DFT results

## CsRbBa2Zr2Nb2O12 (P-4m2)
r2SCAN meta-GGA results
shear modulus μ: 98 GPa
Young's modulus (Y): 242 GPa

## rhombohedral Os₃Se₈ (R-3, rhombohedral)
r2SCAN meta-GGA results
shear modulus μ: 74 GPa
Young's modulus (Y): 177 GPa

## trigonal Sr₄Th₈Sn₃Bi₄Sb₅ (P3m1, trigonal)
r²SCAN+rVV10 results
shear modulus μ: 33 GPa
Young's modulus (Y): 83 GPa

## monoclinic Al₆ON₅Cl (Cc, monoclinic)
r²SCAN+rVV10 results
shear modulus μ: 65 GPa
Young's modulus (Y): 160 GPa

## cubic TiTaOs₂ (Fm-3m, cubic)
r2SCAN meta-GGA results
shear modulus μ: 123 GPa
Young's modulus (Y): 324 GPa

## hexagonal Hf₃C₂S (P6₃/mmc, hexagonal)
r2SCAN meta-GGA results
shear modulus μ: 145 GPa
Young's modulus (Y): 349 GPa

## Fe8Ga (R-3)
r2SCAN meta-GGA results
shear modulus μ: 77 GPa
Young's modulus (Y): 199 GPa

## orthorhombic GaAsO₄ (C222₁, orthorhombic)
r2SCAN meta-GGA results
shear modulus μ: 21 GPa
Young's modulus (Y): 46 GPa

## AgAl4O7 (C2/m)
r2SCAN meta-GGA results
shear modulus μ: 83 GPa
Young's modulus (Y): 214 GPa

## tetragonal Ni₉Be₂Ge₄ (I-42m, tetragonal)
r2SCAN meta-GGA results
shear modulus μ: 57 GPa
Young's modulus (Y): 154 GPa

## inverse spinel Mg2SnO4 (Imma)
r2SCAN meta-GGA results
shear modulus μ: 75 GPa
Young's modulus (Y): 192 GPa

## orthorhombic Li₆O₂Te (Pnma, orthorhombic)
r2SCAN meta-GGA results
shear modulus μ: 36 GPa
Young's modulus (Y): 87 GPa

## hexagonal Ba₅Bi₂O₉Cl₂ (P6₃/mmc, hexagonal)
r2SCAN meta-GGA results
shear modulus μ: 17 GPa
Young's modulus (Y): 45 GPa

## MgZnSnO4 (Imma)
r2SCAN meta-GGA results
shear modulus μ: 75 GPa
Young's modulus (Y): 195 GPa

## triclinic W₅TcAs₁₂ (P-1, triclinic)
r2SCAN meta-GGA results
shear modulus μ: 89 GPa
Young's modulus (Y): 225 GPa

## Cs7SiAs7S15 (P1)
r²SCAN+rVV10 results
shear modulus μ: 6 GPa
Young's modulus (Y): 15 GPa

## Ti12O23(O2) (Cm)
r2SCAN meta-GGA results
shear modulus μ: 67 GPa
Young's modulus (Y): 179 GPa

## tetragonal RbTi₅O₄Te₂ (P4/mmm, tetragonal)
DFT (PBEsol) results
shear modulus μ: 36 GPa
Young's modulus (Y): 92 GPa

## monoclinic Ba₂NdBiO₆ (P2₁/c, monoclinic)
r2SCAN meta-GGA results
shear modulus μ: 52 GPa
Young's modulus (Y): 136 GPa

## monoclinic ordered Ac₂Te₀.₅S₂.₅ (Cc, monoclinic)
r²SCAN+rVV10 results
shear modulus μ: 28 GPa
Young's modulus (Y): 71 GPa

## triclinic Sc₆Nb₃C₈ (P1, triclinic)
r2SCAN meta-GGA results
shear modulus μ: 129 GPa
Young's modulus (Y): 307 GPa

## cubic Sc₃AsSe₃ (I4₁32, cubic)
r²SCAN+rVV10 results
shear modulus μ: 43 GPa
Young's modulus (Y): 106 GPa

## orthorhombic RaBi₂Te₄ (Pnma, orthorhombic)
r²SCAN+rVV10 results
shear modulus μ: 17 GPa
Young's modulus (Y): 45 GPa

## Ta2Nb4SbS7 (Pm)
r2SCAN meta-GGA results
shear modulus μ: 39 GPa
Young's modulus (Y): 101 GPa

## La2WO6 (P212121)
r2SCAN meta-GGA results
shear modulus μ: 47 GPa
Young's modulus (Y): 125 GPa

## Zn17Hf18N36 (P3m1)
r2SCAN meta-GGA results
shear modulus μ: 85 GPa
Young's modulus (Y): 222 GPa

## hexagonal Co₃NiIr₂ (P-62m, hexagonal)
r2SCAN meta-GGA results
shear modulus μ: 128 GPa
Young's modulus (Y): 330 GPa

## cubic Sr₈ON₄ (F-43m, cubic)
r²SCAN+rVV10 results
shear modulus μ: 18 GPa
Young's modulus (Y): 49 GPa

## hexagonal TbPtSn (P-62m, hexagonal)
DFT (PBEsol) results
shear modulus μ: 59 GPa
Young's modulus (Y): 154 GPa

## rhombohedral TlZr₂AsSe₂ (R3m, rhombohedral)
r²SCAN+rVV10 results
shear modulus μ: 31 GPa
Young's modulus (Y): 80 GPa

## tetragonal Na₂Ir₂O₇ (I4₁md, tetragonal)
r2SCAN meta-GGA results
shear modulus μ: 69 GPa
Young's modulus (Y): 179 GPa

## eta-MgZn₂
r2SCAN meta-GGA results
shear modulus μ: 42 GPa
Young's modulus (Y): 107 GPa
expt.: shear modulus = 32.6 GPa (single crystal, Hill average of measured single-crystal elastic constants), Young's modulus = 68.65 GPa (hexagonal Laves, polycrystal)